{"compound": "rhombohedral ZnAlAsSe(11-20)", "space_group": "R3m, rhombohedral", "method": "r2SCAN+rVV10", "surface energy [J/m2]": 0.77}
{"compound": "orthorhombic ScInTe₃", "space_group": "Cmc2₁, orthorhombic", "system": "orbitals: In Sc Te", "method": "r2SCAN+rVV10", "share of Te p at the bottom of a free layer's empty states [%]": 14}
{"compound": "trigonal InSiTe₃", "space_group": "P-31m, trigonal", "method": "HSE06+D3", "net magnetic moment [μB/atom]": 0.00}
{"compound": "orthorhombic Sc₃Se", "space_group": "Cmcm, orthorhombic", "method": "r²SCAN", "bulk modulus [GPa]": 73}
{"compound": "Tl2Cu2Hf3Se8", "space_group": "C2/m", "method": "HSE06 with spin-orbit coupling where it matters, at 300 K", "density-of-states mass of the holes in HSE06 [mₑ]": 1.25}
{"compound": "hexagonal Ta₂Cr₃Si(21-30)", "space_group": "P6₃/mmc, hexagonal", "system": "nonmagnetic calculation", "method": "r2SCAN+rVV10", "surface energy [J/m2]": 3.78}
{"compound": "12R-plumbous iodide", "system": "H in an interstitial position (Hᵢ)", "method": "r2SCAN+rVV10, against HSE06's band edges", "defect's deepest level, from the nearer band edge [eV]": 1.44, "defect's donor level, below the conduction-band bottom [eV]": 1.44, "defect's acceptor level, above the valence-band top [eV]": 1.50, "formation energy of interstitial H⁺ at the valence-band top [eV]": 0.63}
{"compound": "Rh3Te2", "space_group": "Cmcm", "method": "r2SCAN+rVV10", "calculated band gap [eV]": 0.00}
{"compound": "orthorhombic ScZr₃C₃O(102)", "space_group": "Amm2, orthorhombic", "system": "sites: 1", "method": "RPA, on RPBE's structures", "adsorption energy of H in the RPA [eV]": -0.22}
{"compound": "orthorhombic ordered Hg₀.₂₅Zn₀.₇₅S", "space_group": "Pmn2₁, orthorhombic", "system": "Ag-on-Zn substitution (Ag_Zn)", "method": "r2SCAN, against HSE06's band edges", "defect's acceptor level, above the valence-band top [eV]": 0.71, "defect's deepest level, from the nearer band edge [eV]": 0.71}
{"compound": "tetragonal lithium samarium double tungstate(114)", "space_group": "I-4, tetragonal", "method": "r²SCAN", "remark": "perhaps lowered by a distortion", "surface energy [J/m2]": 0.66}
{"compound": "cubic Ti₆Rh₇Al₁₆", "space_group": "Fm-3m, cubic", "method": "r²SCAN", "formation energy [eV/atom]": -0.80}
{"compound": "tetragonal BaGe₂P₂", "space_group": "P4₂mc, tetragonal", "method": "r2SCAN+rVV10", "bulk modulus [GPa]": 57}
{"compound": "Ti4InN", "space_group": "C2/m", "system": "(20-1) surface", "method": "r²SCAN", "surface energy [J/m2]": 1.77}
{"compound": "LiV2N3", "space_group": "Cmcm", "method": "GGA-PBEsol", "net magnetic moment [μB/atom]": 0.00}
{"compound": "orthorhombic tetraindium tritelluride", "space_group": "Pnnm, orthorhombic", "method": "HSEsol", "formation energy [eV/atom]": -0.35, "observed": "formation enthalpy = -235.5 kJ/mol (powder, 298.15 K, bomb calorimetry of the reaction with Te to InTe)"}